At the PBE level, TlScF4 in #123 (+1% uniaxial strain along [001]) shows a volume of 18.8 Å³/atom.
According to PET-OMAD-S (machine-learned potential), a two-dimensional structure of Sb2Se2Te (+3% biaxial strain in its plane) has an E_strain of 9.979 meV/atom and an average in-plane stress (tensile positive) of 1.740 N/m.
According to PBE, Ti3Co3GeSi2 in #189 has a ΔHf of -0.71 eV per atom.
According to EAM (force field), NiCu4Al2 in R3m (+2.25% biaxial strain in the (0001) plane, other dimensions held) (remark: doubtful: it relaxed to a cell whose proportions differ from the given one's by over 8%) has an E_strain of 7.295 meV/atom and a mean in-plane normal stress in the tension-positive convention of 3.909 GPa.
According to r2SCAN, Co3Si in #194 (no spin) has a computed bandgap of 0.00 eV. When Co3Si (phase not stated) is measured, the band gap is 0 eV (metallic, no gap).
At the PBEsol level, Al2O3 in R3m (-3% biaxial strain in the (0001) plane) shows a volume of 8.7 Å³/atom. In experiments on unstrained Al2O3 (R-3c), the volume is 8.50 Å³/atom (diffraction).
At the PBEsol level, Hf2ZrNbO8 in #25 (-1% biaxial strain in the (001) plane) (remark: doubtful: the average over energy may be far from the value at the Fermi level itself, and can even change the other way) shows a density of states within about 0.4 eV of the Fermi energy of 0.261 states/eV per atom.
At the PBE+D3(BJ)+U level, Cu2ZnSnO4 in P4mm (at 3 GPa) shows a density of states within about 0.2 eV of the Fermi energy of 0.270 states/eV per atom.
According to PET-OMat-S (machine-learned potential), Fe3Co3Ga2C in #99 (-0.5% biaxial strain in the (001) plane) has a volume of 11.1 Å³/atom.
According to LDA, Ga5Sb4Bi in #8 has a volume of 28.4 Å³/atom.
At the SevenNet-l3i5 (machine-learned potential) level, a two-dimensional structure of HfZrSe2Te2 shows a ΔHf of -1.09 eV per atom.
At the PW91 level, Au7Ag in #47 (+1.5% uniaxial strain along [001]) shows a density of states at the Fermi level of 0.305 states/eV per atom.